Computed values

1. NiAs-type manganese monoarsenide: r2SCAN meta-GGA cohesive energy (Ec) 3.49 eV/atom
2. CsCl-type TmCd in Pm3̄m, #221: r2SCAN+D3 longitudinal sound velocity 3.46 km/s, transverse elastic wave velocity 1.88 km/s, Debye temperature 211 K
3. LaV₂Al₂₀ in Fd3̄m, #227: r2SCANh volume per atom 16 Å³/atom [measured: volume 16.99 Å³/atom (293 K, diffraction)]
4. Ba₃InS₄Cl in I4/mcm, #140: HSE06 hybrid DFT volume per atom 28 Å³/atom [measured: volume 27.93 Å³/atom (296 K, diffraction)]
5. potassium vanadium trioxide in Pbcm, #57, r2SCAN+rVV10 optimized structure: r2SCAN meta-GGA (remark: of the electrons alone, at long wavelengths) refractive index 1.79, birefringence δ 0.123 [measured: refractive index 1.901 (at 589 nm, greatest principal value), size of the birefringence 0.142]
6. wulfenite (PbMoO4) in I41/a: B3LYP (remark: of the electrons alone, at long wavelengths) refractive index 2.10, birefringence δ 0.0697 [measured: refractive index 2.4 (wulfenite, at 589 nm, single value listed), size of the birefringence 0.12 (wulfenite, single crystal, at 589 nm)]
7. caesium carbonate in P2₁/c, #14: rVV10 lattice constant a 6.177 Å, unit-cell parameter b 10.481 Å, c lattice constant 7.748 Å, β 97.69 degrees
8. B20 PtAl in P2₁3, #198: PBE+D3 lattice constant a 4.862 Å [measured: a = 4.864 Å (FeSi type (B20))]
9. RbAuI₃ in C2/m, #12, r2SCAN+rVV10 optimized structure: G0W0@r2SCAN, plus r2SCAN's shift by spin-orbit coupling calculated direct gap Eg^dir 1.06 eV
10. FeB-type YPt: revTPSS lattice constant a 6.959 Å, unit-cell parameter b 4.505 Å, c lattice constant 5.535 Å
11. ScCo₂ in Fd3̄m, #227, with r2SCAN cell and atomic positions: RPA cohesive energy (Ec) 4.42 eV/atom
12. nickel in Fm3̄m, #225: rev-vdW-DF2 lattice constant a 3.494 Å [measured: a = 3.524 Å (fcc)]
13. ErPdSb in F4̄3m, #216: AM05 (remark: 4f levels left out) calculated direct gap Eg^dir 0.97 eV
14. EuCd2P2 in P-3m1: B3LYP total magnetic moment per atom 1.4 Bohr magnetons per atom [measured: saturation moment per atom 1.38 μB (trigonal CaAl2Si2-type, 1.8 K, magnetometry)]
15. layered LiVO₂ in R3̄m, #166: HSE06 hybrid DFT (remark: in its own antiferromagnetic order) total magnetic moment per atom 0.0 Bohr magnetons per atom
16. yttrium hypocarbide electride: DFT (PBE) volume per atom 23 Å³/atom [measured: volume 22.71 Å³/atom (diffraction)]
17. monoclinic WO3 in P21/c: r2SCANh lattice constant a 7.320 Å, unit-cell parameter b 7.553 Å, c lattice constant 10.595 Å, β 133.11 degrees [measured: a = 7.297, b = 7.528, c = 7.68 Å (monoclinic, powder, P21/n setting, XRD Rietveld refinement, on the paper's own axes)]
18. Heusler LiPd₂Ge: DFT-LDA longitudinal sound velocity 4.65 km/s, transverse elastic wave velocity 1.89 km/s, Debye temperature 247 K [measured: Debye temperature 244 K (from the heat capacity's T³ term, on a polycrystal)]
19. Na₂In₂GeSe₆ in Cc, #9: r2SCAN meta-GGA lattice constant a 12.720 Å, unit-cell parameter b 8.252 Å, c lattice constant 12.938 Å, β 108.58 degrees
20. scheelite-type SrMoO4 in I41/a: DFT (PBEsol) (remark: without LO-TO splitting) maximum zone-center phonon frequency (no LO-TO splitting) 887 cm-1 [measured: highest zone-centre phonon 888 cm⁻¹ (spontaneous Raman)]
21. rocksalt strontium monotelluride: PBE+D3 C33 89.4 GPa, C44 14.6 GPa, C66 14.6 GPa
22. green phase BaTm₂CuO₅: revPBE+D3 (remark: in its own antiferromagnetic order; 4f moments left out) total magnetic moment per atom 0.0 Bohr magnetons per atom
23. AgAsSe₂ in R3̄m, #166: revPBE formation energy from the elements 0.0 eV/atom [measured: AgAsSe2 (phase not stated): formation enthalpy -54.4 kJ/mol (298 K, EMF)]
24. orthorhombic BWO in Pca2₁, #29: r2SCAN meta-GGA volume per atom 14 Å³/atom [measured: volume 13.53 Å³/atom (296 K, diffraction)]